Calculated properties

1. disodium disulfate (space group C2): r2SCAN volume per atom 15.0 Å^3/atom; vs measured: Na2S2O7 (P-1): volume = 12.47 Å³/atom (diffraction)
2. copper iodate (space group P21): r²SCAN+rVV10 formation energy per atom -0.45 eV/atom; vs measured: Cu(IO3)2 (phase not stated): formation enthalpy = -389.5 kJ/mol (298 K)
3. SnTiF8 (space group Amm2): r²SCAN+rVV10 volume per atom 12.5 Å^3/atom
4. CsZn2AlTe4 (space group C222): r2SCAN volume per atom 33.0 Å^3/atom
5. GdSI (space group Pmmn): r²SCAN+rVV10 largest atomic magnetic moment 6.97 Bohr magnetons, μ0M 0.00 T, energy advantage of parallel spin alignment over the best alternative arrangement -3 meV per magnetic atom
6. Sr2Sc2B4O11 (space group P-1): DD-r²SCANH with spin-orbit coupling offset of the lowest direct gap above the band gap computed with DD-r²SCANH 0.03 eV
7. Ba3Sb2B2Se8 (space group C2/m): r²SCAN+rVV10 density 4.80 g/cc, energy relative to competing phases 83 meV/atom, E_coh per atom 4.17 eV/atom
8. GdCs3I6 (space group R-3c): PBE volume per atom 57.1 Å^3/atom
9. PtPbF6 (space group R-3): HSE06 magnetic moment 0.00 μ_B/atom
10. PrKGeSe4 (space group P21): PBE (remark: 4f moments left out) magnetic moment 0.00 μ_B/atom
11. Fe3Mn3BAs2 (space group P-62m): r2SCAN largest atomic magnetic moment 3.07 Bohr magnetons, μ0M 1.63 T, abs(P(EF)) 1 %, energy advantage of parallel spin alignment over the best alternative arrangement 29 meV per magnetic atom
12. HgLuTlSe3 (space group Cmcm): rev-vdW-DF2 magnetic moment 0.00 μ_B/atom
13. TaPO2N2 (space group I41md), compare: mixture: LDA against the same mixture energy above the competing phase assemblage in the local-density approximation 12 meV/atom
14. Ru2Co2BaB4 (space group P-4): PBE bulk modulus B0 182 GPa
15. BeHg3Te4 (space group P-43m): HSE06 magnetic moment 0.00 μ_B/atom
16. Na2Li2Ba (space group I4/mmm): PBE theoretical bandgap energy 0.00 eV
17. MoNbTe (space group P4/nmm): r²SCAN+rVV10 formation energy per atom -0.18 eV/atom
18. Zr6SiI12 (space group R-3): r²SCAN+rVV10 formation energy per atom -1.05 eV/atom
19. SrNaAs (space group P4/nmm): PBE theoretical bandgap energy 0.62 eV
20. Pt3Rb4Sb2 (space group P-3m1): r²SCAN+rVV10 density 6.99 g/cc, E_coh per atom 3.45 eV/atom, D(EF) 0.24 per eV per atom
21. V3CrSe4 (space group P2/m): HSE06 theoretical bandgap energy 0.75 eV
22. GaCr3 (space group Pm-3n): r2SCAN shear modulus μ 71 GPa, Young's modulus 169 GPa
23. YNaSe2 (space group R-3m): HSEsol theoretical minimum direct band gap 3.66 eV, density 4.50 g/cc, energy relative to competing phases -146 meV/atom
24. MgMoO6Se (space group P21212): r²SCAN+U magnetic moment 0.00 μ_B/atom